Calculated properties

With r2SCAN+rVV10, we obtain for Ag2Cr3(P2S6)S4 (C2) a volume per atom of 20.6 Å³/atom.

With r²SCAN, we obtain for Cs3SbS4 (P-421c) a formation enthalpy of -1.08 eV atom⁻¹.

Calculations on MnSc₂Se₄ (manganese scandium selenide) (Cmmm, no. 65) with r2SCAN+rVV10 (remark: the magnetic order is undecided) yield a magnetic moment of 0.00 μ_B/atom. When MnSc2Se4 (Fd-3m) is measured, the saturation moment per atom is 0.6786 μB (single crystal, in a saturating field, 0.5 K, pulsed-field magnetization to 23 T).

With r²SCAN, we obtain for tetragonal lead titanate a mass density of 7.60 g/cm³, an energy relative to competing phases of -27 meV/atom and a cohesive energy of the solid of 5.75 eV atom⁻¹. When it is measured, the density is 7.97 g/cm³ (tetragonal perovskite).

With a fit to the RPA's screening (on r2SCAN's bands), we obtain for CsZn₄P₃ (cesium zinc phosphide) (P4/mmm, no. 123) an inverse screening length of 1.24 Å⁻¹.

Calculations on CsAu2Te (R-3m) with r2SCAN+rVV10 yield a volume per atom of 36.0 Å³/atom.

With r2SCAN+rVV10, we obtain for LaYS3 (Cmc21) a volume per atom of 24.0 Å³/atom.

With PBEsol, we obtain for RhTcGeAs (P2₁/m, no. 11) a magnetic moment of 0.00 μ_B/atom.

With HSE06, we obtain for PdPtS₂ (palladium platinum sulfide) (Pmmm, no. 47) a computed band gap of 0.97 eV.

Calculations on CrB-type nickel monoboride with the RPA on formation and cohesion (on PBEsol's orbitals) yield a RPA formation energy of -0.17 eV atom⁻¹. When NiB (Cmcm) is measured, the formation enthalpy is -46.4 kJ/mol (orthorhombic, 298 K).

Calculations on molybdenum trichloride (MoCl₃) (P6₃/mcm, no. 193) (transition: Néel) with r2SCAN+U+rVV10 fit to orders, mean field yield a MFA antiferromagnetic transition temperature T_N by energy-mapping analysis of 705 K.

Calculations on Ruddlesden-Popper HfSr₂O₄ (I4/mmm, no. 139) with r²SCAN yield a mass density of 6.51 g/cm³, an energy relative to competing phases of 25 meV/atom and a cohesive energy of the solid of 6.48 eV atom⁻¹.

Calculations on CsRbNb2Cl6 (Fm-3m) with r2SCAN+rVV10 yield a mass density of 3.86 g/cm³, an energy relative to competing phases of 185 meV/atom and a cohesive energy of the solid of 3.99 eV atom⁻¹.

Calculations on the Th-Co compound Th₇Co₃ (P6₃mc, no. 186) with PBE yield a volume per atom of 25.5 Å³/atom. When Th7Co3 (P63mc) is measured, the volume is 25.82 Å³/atom (diffraction).

Calculations on Sr₂HfTiO₆ (strontium hafnium titanium oxide) (I4/m, no. 87) with r2SCANh yield a volume per atom of 12.7 Å³/atom.

Calculations on tetragonal strontium hafnate with PBE0 yield a magnetic moment of 0.00 μ_B/atom.